calcium palladium arsenide (Ca3Pd4As4) (Immm, #71) by r²SCAN -> formation energy -0.94 eV per atom
rock-salt CeTe by r2SCAN+rVV10 -> volume 32.9 Å³ per atom [expt.: volume = 31.95 Å³/atom (diffraction)]
neodymium gold antimonide (NdAuSb2) (P4/nmm, #129), Va(Au)^0 by r2SCAN+rVV10 (remark: 4f moments left out) -> change of the net moment by a vacancy 0.00 μB
Ba3In4Bi4 intermetallic (C2/m, #12) by r2SCANh -> volume 38.9 Å³ per atom
Ti6C3O2 (C2/m, #12) by r²SCAN -> formation energy -1.68 eV per atom
Heusler InAu2Sc(211) by r²SCAN -> work function 4.05 eV
rock-salt HoTe (Fm-3m, #225) by r2SCAN+rVV10 (remark: 4f moments left out) -> net magnetic moment 0.00 μB per atom
Zr32BN40 (Cm, #8), non-spin-polarized by r²SCAN -> volume 13.1 Å³ per atom